Simulation summary

Formula, Space group, System, Method, Remark, Maximum zone-center phonon frequency (no LO-TO splitting) [cm⁻¹], lab value
wurtzite gallium mononitride, -, -, DFT (r2SCAN), without LO-TO splitting, 697, "highest zone-centre phonon 692 cm⁻¹ (300 K, inelastic x-ray scattering)"
ZB gallium monoarsenide, -, -, SevenNet-0 (machine-learned potential), without LO-TO splitting, 217, highest zone-centre phonon 268.2 cm⁻¹ (far-infrared ellipsometry)
ordered Sn0.5Ge0.5O2, "Cmmm, orthorhombic", +1.5% shear strain between [100] and [001], rigid-ion Morse (force field), without LO-TO splitting, 918, -
LaNdH6, "R-3m, rhombohedral", -, PET-OMat-S (machine-learned potential), without LO-TO splitting, 1107, -
CoAl3, Pm-3m, +1.2% uniaxial strain along [111], EAM (force field), without LO-TO splitting, 379, -
ordered CdSe0.5Te0.5, "P-4m2, tetragonal", -1.6% biaxial strain in the (001) plane, PET-OMAD-S+D3(BJ) (machine-learned potential), without LO-TO splitting, 183, -
TaGe, "P63/mmc, hexagonal", -, DFT (PBE), without LO-TO splitting, 294, -
AsAlNSb, "P3m1, trigonal", -, DFT (PBE), without LO-TO splitting, 635, -
PbSi5N8, R-3m, -, MACE-MPA-0 (machine-learned potential), without LO-TO splitting, 827, -
HfTe, "P-6m2, hexagonal", -, DFT (r2SCAN), without LO-TO splitting, 179, -
InScO3, "P3m1, trigonal", -, MACE-MPA-0 (machine-learned potential), without LO-TO splitting, 542, -
B3 aluminium antimonide, -, -, DFT-LDA, without LO-TO splitting, 317, highest zone-centre phonon 319 cm⁻¹ (infrared reststrahlen reflectivity)
SiGe, Pmma, -1% biaxial strain in the (010) plane, DFT (PBE), without LO-TO splitting, 483, "Si0.5Ge0.5 (diamond-type random alloy, Fd-3m): highest zone-centre phonon 490 cm⁻¹ (film, 300 K, Raman scattering)"
SbScAl2O6, "R3, rhombohedral", -, SevenNet-0 (machine-learned potential), without LO-TO splitting, 721, -
ordered In0.5Ga0.5P, "P3m1, trigonal", -1.6% biaxial strain in the (0001) plane, GFN1-xTB (tight binding), without LO-TO splitting, 349, "unstrained In0.5Ga0.5P (alloy, F-43m): highest zone-centre phonon 372 cm⁻¹ (infrared transmission)"
AgCuAl2, "R3m, rhombohedral", -, EAM (force field), doubtful: it relaxed to a cell whose proportions differ from the given one's by over 8%; without LO-TO splitting, 287, -